Computed values

ScBiAl2O6 in P4/mmm by DFT (PBEsol) => crystallographic density Dx 6.702 g/cm³, mean nearest-neighbor separation 1.980 Å, unit cell dimension a 3.683 Å, unit-cell edge length c 7.380 Å, ⟨dNN⟩ (Sc site, 12-fold coordination) 2.566 Å
Cr1 Mo1 N2 in P-3m1 by DFT (PBE) => crystallographic density Dx 7.959 g/cm³, mean nearest-neighbor separation 2.084 Å, unit cell dimension a 5.590 Å, unit-cell edge length c 5.427 Å, ⟨dNN⟩ (Cr site, 6-fold coordination) 2.088 Å
O3 Sc2 in R-3c by DFT (PBE) => calculated lowest direct bandgap 4.358 eV [observed: O3 Sc2 (Ia-3): band gap 5.7 eV]
C1 O4 Si1 in C2 by DFT (PBE) (remark: doubtful) => hole effective mass (harmonic mean over directions) 3.073 m₀
Ag4 Al1 Cu3 in Pmm2, +3% isotropic strain within the (100) plane by revPBE => N(E) within ~0.2 eV of EF 0.329 states/eV per atom
Ge1 Hg1 Na2 O4 in Pmm2, P = 3 GPa by SevenNet-0+D3(BJ) (machine-learned potential) => volume 11.7 Å^3/atom
Co5 Fe1 Pd2 in P3m1 by DFT (r2SCAN) => N(E) within ~0.2 eV of EF 0.845 states/eV per atom, spin polarisation near the Fermi level -66.45 %, maximum spin magnetic moment on a single atom 2.926 μB
rock-salt ZrN in Fm-3m by DFT (PBE) => N(E) within ~0.2 eV of EF 0.339 states/eV per atom, average electron speed at the Fermi level 10.06 10⁵ m/s, isotropic shear modulus μ (Hill approximation) 151.4 GPa, isotropic Young's modulus in the Voigt–Reuss–Hill (VRH) scheme 377.9 GPa, elastic stiffness coefficient c11 535.0 GPa, elastic stiffness coefficient c12 107.9 GPa [observed: shear modulus 153 GPa (rock salt, average shear modulus), Young's modulus 510 GPa (fcc), C11 471 GPa (295 K, neutron scattering), C12 88 GPa (rock salt)]
Al1 Ga2 N3 in Immm by DFT (PBEsol) => volume 9.1 Å^3/atom
B1 Ru2 V3 Zr1 in Fd-3m by DFT (PBE) => unit cell dimension a 11.70 Å
As1 Ir1 P1 Pb1 in P3m1 by PET-OMAD-S (machine-learned potential) (remark: doubtful: it relaxed to a cell whose proportions differ from the given one's by over 8%) => formation energy 0.06 eV atom⁻¹
S2 Zr1, atomically thin sheet, biaxial in-plane strain ε = -1.5% by DFT (PBEsol) => E_vac − E_VBM 6.25 eV
ordered Sn0.75Si0.25O2 in P2/m, P = 5 GPa by DFT (PBEsol) => volume 10.8 Å^3/atom
Hf3Ge3N8 in Imm2 by DFT (PBE) => volume 12.2 Å^3/atom
ilmenite-type ZnSiO3 in R-3 by HSE06+D4 => calculated band gap 5.54 eV
wurtzite AlSb by DFT (LDA) => bulk modulus K 56 GPa [observed: AlSb (F-43m): bulk modulus 58.2 GPa]
ordered In0.5Sc0.5N in P3m1 by DFT (PBEsol) => calculated lowest direct bandgap 1.440 eV
Co1 Ge1 Pt3 Si3 in Pm by revPBE => N(E) within ~0.2 eV of EF 0.302 states/eV per atom
ordered TiSe0.5S0.5 in P-6m2 by r²SCAN+D3(BJ)-ATM => formation energy -1.47 eV atom⁻¹
L21 VMn2Si by BLYP => magnetic moment per atom 0.24 μ_B/atom
rock-salt ScN in Fm-3m by optB88-vdW => volume 11.4 Å^3/atom [observed: volume 11.46 Å³/atom (diffraction)]
Ca2MgH4As2O10 in P-1 by DFT (LDA) => effective mass of electrons 0.46 m₀
isoferroplatinum (Pt3Fe) by EAM (force field) (remark: not the ground state) => isotropic shear modulus μ (Hill approximation) 78.42 GPa, isotropic Young's modulus in the Voigt–Reuss–Hill (VRH) scheme 214.8 GPa, elastic stiffness coefficient c11 346.4 GPa, elastic stiffness coefficient c12 239.4 GPa, elastic stiffness coefficient c44 101.3 GPa, ν (Hill average) 0.370
HfZrN2 in C2/m by DFT (r2SCAN) => N(E) within ~0.2 eV of EF 0.307 states/eV per atom
Al1 B2 in P6/mmm by revPBE => volume 8.7 Å^3/atom
W3MoSe4Te4 in Pm, -1.2% uniaxial strain along [100] by HSE06@PBE => calculated lowest direct bandgap 1.331 eV
B1 Mg2 O6 V1 in R3, uniaxial strain ε = -4.5% along [11-20] by DFT (PBEsol) (remark: doubtful) => effective mass of electrons 3.16 m₀
ordered AlSe0.5S0.5 in P3m1, +4.5% isotropic strain within the (0001) plane by HSE06@PBE => calculated lowest direct bandgap 2.167 eV
Cs1 F3 O1 V1 in Pbam by DFT (r2SCAN) => calculated gap between occupied and unoccupied bands at the sampled k-points (may overestimate the band gap, reported as 0 below 0.1 eV) 1.57 eV
Al3InN4 in I4/mmm by SevenNet-l3i5 (machine-learned potential) => volume 9.8 Å^3/atom
delta-WN in P-6m2 by DFT (r2SCAN) => N(E) within ~0.2 eV of EF 0.503 states/eV per atom, average electron speed at the Fermi level 7.221 10⁵ m/s
Co1 Ta2 in I4/mcm, -1% isotropic strain within the (001) plane by DFT (PBE) => unit cell dimension a 6.065 Å, unit-cell edge length c 5.015 Å, crystallographic density Dx 15.15 g/cm³, mean nearest-neighbor separation 2.568 Å, shortest Co–X distance (X in the first shell) 2.507 Å, largest Co–ligand distance in the first coordination shell 2.598 Å [observed: unstrained Co1 Ta2 (I4/mcm): a = 6.116, c = 4.969 Å (diffraction)]